At the SCAN0 level, SrCdO2 (space group R-3m) shows a theoretical lowest direct band-gap energy E_dir of 4.621 eV.

According to r²SCAN+D3(BJ)-ATM, SrCaTi₂O₆ (space group #146) has a mean electronic dielectric constant ε_∞ of 4.351, a n_avg (long-wavelength limit, mean over directions) of 2.086 and a refractive index difference n_e − n_o of -0.216.

According to HSE12, Cs₂MgGeCl₆ (space group #225) has a theoretical lowest direct band-gap energy E_dir of 4.702 eV and a reciprocal of the direction-averaged inverse hole effective mass of 1.289 m0.

According to DFT (PBEsol), θ-Al2O3 (space group C2/m) (-1.5% uniaxial strain along [010]) has a V/N of 9.3 A^3/atom. Measurements on unstrained Al2O3 (C2/m) find a volume of 9.37 Å³/atom (diffraction).

At the DFT (PBEsol) level, Ir5ZnAl4 (space group P4/mmm) (remark: without LO-TO splitting) shows an ω_max(Γ) of 442 1/cm.

According to DFT (PBEsol), K₂MgGeO₄ (space group #82) has a V/N of 15.4 A^3/atom.

According to DFT (PBEsol), MgHgS₂ (space group #115) (remark: doubtful) has a mean electronic dielectric constant ε_∞ of 6.539 and a n_avg (long-wavelength limit, mean over directions) of 2.557.

At the PET-MAD-S 1.6+D3(BJ) (machine-learned potential) level, RbZn₂AlS₄ (space group #121) shows a V/N of 22.1 A^3/atom.

According to r2SCAN meta-GGA, Ga₆P₃As₂Sb (space group #115) (remark: without LO-TO splitting) has an ω_max(Γ) of 364 1/cm.

According to r²SCAN+D3(BJ), germanium tetrafluoride (space group #217) (at 2 GPa) has a lowest zone-centre optic mode frequency (negative when imaginary) of 172.1 1/cm.

At the DFT (PBEsol) level, rhombohedral LaCuO₃ (-1.2% uniaxial strain along [11-20]) shows a density of states N(E) averaged over approximately E_F ± 0.2 eV of 0.268 states/eV per atom, an E_strain of 0.399 meV atom⁻¹ and a uniaxial stress (tension positive) of -1.168 GPa.

At the r²SCAN+rVV10 level, NiAs-type titanium monoselenide (+1% biaxial strain in the (11-20) plane) shows a theoretical energy gap of 0.00 eV.

At the r2SCAN meta-GGA level, ilmenite cadmium metastannate (space group #148) (-2.4% biaxial strain in the (10-10) plane) shows a lowest zone-centre optic mode frequency (negative when imaginary) of 112.8 1/cm, a mean electronic dielectric constant ε_∞ of 4.309 and a n_avg (long-wavelength limit, mean over directions) of 2.076.

At the r2SCAN meta-GGA level, CaLaAgS₃ (space group #11) shows a V/N of 23.5 A^3/atom.

At the HISS level, Sr2Cd2SiGe (space group P4mm) shows a theoretical energy gap of 0.00 eV.

At the PET-OMat-S (machine-learned potential) level, Nb₂Mo₄CuPt (space group #47) (remark: without LO-TO splitting) shows an ω_max(Γ) of 312 1/cm.

At the HSE12s level, Ca₂YN₂ (space group #12) shows a V/N of 19.9 A^3/atom.

According to r2SCAN meta-GGA, CaCuPtSi₂ (space group #119) has a lowest zone-centre optic mode frequency (negative when imaginary) of 95.95 1/cm.

At the DFT-LDA level, Pd5ZnAs (space group P4/mmm) shows a density of states N(E) averaged over approximately E_F ± 0.2 eV of 0.403 states/eV per atom.

At the rev-vdW-DF2 level, Bi₂S₂Se (space group #166) (+1.6% uniaxial strain along [1-100], other dimensions held) (remark: without LO-TO splitting) shows an ω_max(Γ) of 241 1/cm.

At the HSE06+BSE level, wurtzite beryllium oxide (space group #186) shows an exciton binding energy (lowest direct state) of 0.703 eV, a lowest bright exciton energy of 8.820 eV and an index of refraction n at a wavelength of 589 nm accounting for electron-hole attraction of 1.798. Experimentally, BeO (P63mc) has an exciton binding energy of 175 meV (wurtzite) and a refractive index of 1.719 (bromellite (wurtzite type), at 589 nm).

At the r2SCAN meta-GGA level, A15 iron (space group #223) (+2.4% biaxial strain in the (001) plane) shows a net magnetization of 2.72 Bohr magnetons per atom. Measurements on unstrained Fe (α, bcc, Im-3m) find a saturation moment per atom of 2.21 μB.

According to DFT-LDA, BaCaO2 (space group P63/mmc) has a reciprocal of the direction-averaged inverse hole effective mass of 0.776 m0, a G_H of 58.45 GPa, a Young's modulus (Voigt–Reuss–Hill average) of 148.6 GPa, a second-order elastic constant C11 of 179.0 GPa and a second-order elastic constant C12 of 76.38 GPa.

At the TPSS level, Ca2AgIn (space group P4/mmm) shows a theoretical energy gap of 0.00 eV.